According to vdW-DF-cx, fluorite-type lanthanum dihydride has a lattice constant a of 5.609 Å. When LaH2 (Fm-3m) is measured, a = 5.663 Å (fluorite).

At the PBE0 level, Ba2ZnWO6 (Fm-3m) shows a lattice constant a of 8.121 Å. Measurements on it find a = 8.118 Å (powder XRD).

At the MS2 level, sylvanite AgAuTe4 shows a lattice constant a of 8.856 Å, a lattice constant b of 4.417 Å, a lattice constant c of 10.107 Å and a cell angle β of 124.20 degrees. When AgAuTe4 (P2/c) is measured, b = 4.478 Å (X-ray structure refinement, on the paper's own axes).

According to PBE, monoclinic Nb3Se5Cl7 (No. 11) (remark: it relaxed far from the starting structure) has a lattice constant a of 9.138 Å and a cell angle β of 106.21 degrees.

At the HSEsol level, Re2P (Pnma) shows a lattice constant a of 5.480 Å, a lattice constant b of 2.916 Å and a lattice constant c of 9.947 Å. As measured, it has a = 5.54, b = 2.939, c = 10.04 Å (diffraction, on the paper's own axes).

At the r2SCAN level, pyrite-type ruthenium diselenide shows a lattice constant a of 5.971 Å. Measurements on it find a = 5.92 Å (C2 (pyrite type)).

At the PBE level, monoclinic BiCdO2Cl (No. 11) shows a lattice constant a of 6.430 Å, a lattice constant b of 4.259 Å, a lattice constant c of 7.641 Å and a cell angle β of 94.73 degrees. In the lab, it shows a = 7.588, b = 4.14, c = 6.059 Å (293 K, powder X-ray diffraction, on the paper's own axes).

According to B3LYP, orthorhombic aluminum oxide hydroxide (No. 31) has a lattice constant a of 2.841 Å, a lattice constant b of 4.288 Å and a lattice constant c of 4.774 Å. In experiments on it, a = 2.832, b = 4.224, c = 4.713 Å (diffraction, on the paper's own axes).

At the optB86b-vdW level, graphite (carbon) (No. 194) shows a lattice constant a of 2.467 Å and a lattice constant c of 6.640 Å. Experiment gives C (P63/mmc) a = 2.47, c = 6.724 Å (2H graphite, X-ray powder diffraction).

At the optB88-vdW level, Ba6Al4(B6O13)(B6O14)(BO3)2 (P-1) shows a lattice constant a of 7.046 Å, a lattice constant b of 13.906 Å, a lattice constant c of 14.782 Å, a cell angle α of 86.38 degrees, a cell angle β of 89.05 degrees and a cell angle γ of 83.34 degrees.

At the r2SCAN+D3 level, gamma′-trinickel aluminide shows a lattice constant a of 3.507 Å. Experimentally, it has a = 3.563 Å (295 K).

According to revPBE+D3, tetragonal EuPd2Si2 (No. 139) has a lattice constant a of 4.129 Å and a lattice constant c of 9.939 Å. Experiment gives it a = 4.24, c = 9.863 Å (300 K, powder X-ray diffraction).